Relaxed structures from a DFT study of S on O's site in La2O3 (Ia-3)

They can include metastable forms and reference structures, such as a clean host or a free molecule. Learned potentials proposed many of the starting structures, and made any amorphous part.

A periodic cell (La32O47S, charge +3, atomic moments summing to 0.8 μB), relaxed in r2SCAN with forces of up to 0.10 eV/Å left:
80
Lattice="0 0 -11.3787 0 11.3787 0 11.3787 0 0" pbc="T T T"
La 8.487 2.549 -11.358
La 2.856 3.173 -11.376
La 8.517 8.207 -11.372
La 5.639 11.373 -11.354
La 11.356 5.677 -11.323
La 2.901 8.777 -11.334
La 0.11 11.298 -11.298
O 7.312 4.194 -10.25
O 4.089 1.468 -10.226
O 1.561 7.126 -10.191
O 9.819 9.92 -10.237
O 10.211 1.571 -10.019
O 1.169 4.098 -9.925
O 6.833 7.261 -9.926
O 4.535 9.817 -9.901
O 7.143 1.181 -9.818
O 4.24 4.527 -9.8
O 9.896 6.85 -9.778
O 1.45 10.216 -9.752
La 5.679 2.857 -8.866
La 11.37 8.495 -8.859
La 3.187 0.007 -8.565
La 8.189 5.675 -8.557
La 8.822 11.371 -8.585
La 2.529 5.681 -8.533
La 11.35 2.895 -8.262
La 5.645 8.513 -8.243
O 1.456 1.193 -7.342
O 9.898 4.536 -7.289
O 4.204 6.865 -7.26
O 7.115 10.184 -7.324
O 4.504 1.606 -7.162
O 6.85 4.1 -7.16
O 1.161 7.285 -7.147
O 10.176 9.788 -7.108
O 9.797 1.446 -6.902
O 1.552 4.234 -6.863
O 7.276 7.147 -6.867
O 4.042 9.93 -6.848
La 0.093 0.032 -5.954
La 8.442 8.77 -5.811
La 5.634 11.375 -5.758
La 2.863 2.554 -5.738
La 8.528 3.171 -5.704
La 5.67 5.681 -5.708
La 11.357 5.713 -5.741
La 2.829 8.209 -5.71
O 7.19 1.463 -4.575
O 4.093 4.222 -4.562
O 9.811 7.311 -4.466
O 1.357 9.915 -4.483
O 1.15 1.644 -4.321
O 6.905 9.777 -4.271
O 10.224 4.169 -4.245
O 4.512 7.288 -4.248
O 4.177 1.135 -4.132
O 7.142 4.532 -4.127
O 1.472 6.806 -4.096
La 5.634 2.876 -3.217
S 10.76 0.029 -2.982
La 0.135 8.339 -3.039
La 7.853 0.017 -2.867
La 3.217 5.689 -2.851
La 8.834 5.702 -2.853
La 2.509 11.341 -2.818
La 0.096 3.043 -2.566
La 5.671 8.488 -2.521
O 9.965 1.01 -1.922
O 1.469 4.597 -1.586
O 7.154 6.846 -1.582
O 4.24 10.211 -1.607
O 6.842 1.585 -1.491
O 4.523 4.092 -1.481
O 10.203 7.217 -1.427
O 1.285 9.634 -1.357
O 1.561 1.474 -1.196
O 9.812 4.142 -1.209
O 4.136 7.131 -1.176
O 7.227 9.919 -1.168
La 5.694 5.673 -0.013
